We ran HSE06 on the (110) face of Al3Y4Zn [#123] (10.0 Å slab) and found that its computed band gap E_g is 0.00 eV.

When the (101) surface of Ba3Ni2O6 [I4/mmm] (3.8 Å film) is calculated with HSE06 (remark: doubtful), the computed band gap E_g is 0.82 eV.

When the (100) face of Cu3Pd [#139] (9.2 Å slab) is calculated with HISS+SOC, the computed band gap E_g is 0.00 eV. Measurements on bulk Cu3Pd (Fm-3m) find a band gap of 0 eV (a metal, no gap).

We ran PBEsol+D3(BJ) on CHgN2 [#12] and found that its computed band gap E_g is 0.75 eV.

When Ag2Cu3Hg2Pt [#47] is calculated with AM05, the computed band gap E_g is 0.00 eV.

When the (100) face of Ag2CaS4Sn [#121] (6.1 Å slab) is calculated with r2SCAN+D3(BJ)-ATM, the computed band gap E_g is 2.13 eV.

When a (0001)-oriented film of AuCu2Sn4 (roughly 9 angstroms thick, using the ordered phase's crystallographic axes, outermost tin atoms replaced by lead) is calculated with HSEsol, the computed band gap E_g is 0.00 eV.

When Cu2CdSnSSe3 [Cm] is calculated with mBJ, the computed band gap E_g is 0.36 eV.

We ran BLYP on the (110) face of Al2Ca3Ge4 [#12] (7.7 Å slab) and found that its computed band gap E_g is 0.00 eV.

When a sheet of Ga4TeSeS2 is calculated with PBEsol, the computed band gap E_g is 1.51 eV.

When the (110) face of O2Sr [#71] (9.1 Å slab) is calculated with HISS, the computed band gap E_g is 4.80 eV.

We ran HSE06 on the (110) surface of WSTe [F-43m] (9.0 Å film) and found that its computed band gap E_g is 0.00 eV.

We ran PBEsol+DMFT on HfMn2O8W [#65] (remark: not the ground state) and found that its computed band gap E_g is 1.67 eV.

We ran r2SCAN+rVV10+SOC on a 2D form of At2Pb [#166] (2-layer stack) and found that its computed band gap E_g is 0.95 eV.

When the (100) face of H2KN [#18] (9.2 Å slab) is calculated with HSE06, the computed band gap E_g is 3.06 eV.

We ran HSE06 on a (110)-oriented film of Al5CuRu4 (t_film ≈ 9 Å, surface ∥ parent {310}_cubic) and found that its computed band gap E_g is 0.00 eV.

We ran r2SCAN+rVV10 on the (0001) face of CoNi [#166] (8.0 Å slab) and found that its computed band gap E_g is 0.00 eV.

When the (110) face of Au5Bi4Cu [#79] (18.2 Å slab) is calculated with HSE06, the computed band gap E_g is 0.00 eV.

When a (100)-oriented film of CuFePd2 (thickness ≈ 8 Å, indexed as {110} in the underlying tetragonal cell, Ni substituted for the outermost Cu) is calculated with r2SCAN, the computed band gap E_g is 0.00 eV.

When CaZnAl [Imm2] is calculated with EV93, the computed band gap E_g is 0.00 eV.

When a (100)-oriented film of CaCu4Mg2 (roughly 8 angstroms thick, using the ordered phase's crystallographic axes, outermost copper atoms replaced by silver) is calculated with HSE06, the computed band gap E_g is 0.00 eV.

We ran HSE06 on GePtSr [#198] and found that its computed band gap E_g is 0.00 eV.

When the (110) surface of Ca2Ag [Pnma] (5.3 Å film) is calculated with PBEsol, the computed band gap E_g is 0.00 eV.

We ran HSE06 on NiPdY4 [#15] and found that its computed band gap E_g is 0.00 eV.

When the (11-20) face of CoCu3Ni3 [#160] (6.2 Å slab) is calculated with r2SCAN, the computed band gap E_g is 0.00 eV.

We ran B1WC on P2Zn [#33] and found that its computed band gap E_g is 2.29 eV. Experimentally, P2Zn (P41212) has a band gap of 2.14 eV (300 K, indirect absorption edge).

We ran HSE06 on a (010) film of NiCu2Al2 (about 7 Å thick ({001} on the underlying tetragonal axes), with In for the outermost Al) and found that its computed band gap E_g is 0.00 eV.

When a (0001)-oriented film of CoRu4 (≈11-Å-thick layer, film plane {111} in the underlying cubic frame, outermost Ru exchanged for Ir) is calculated with PBEsol+DMFT, the computed band gap E_g is 0.00 eV.

When the (001) face of Ca3N3V [#63] (12.5 Å slab) is calculated with HSE06, the computed band gap E_g is 0.91 eV.

When the (10-10) surface of TaAu5 [P-62m] (17.1 Å film) is calculated with HSE12s, the computed band gap E_g is 0.00 eV.

When the (11-20) face of alpha-N2SZr2 (7.2 Å slab) is calculated with HSE03, the computed band gap E_g is 1.59 eV. In experiments on N2SZr2 (P63/mmc), the optical gap is 2.9 eV (film, nanostructure, 99 nm, ellipsometry).

We ran HSE06 on RhSi2Ti2 [#12] and found that its computed band gap E_g is 0.00 eV.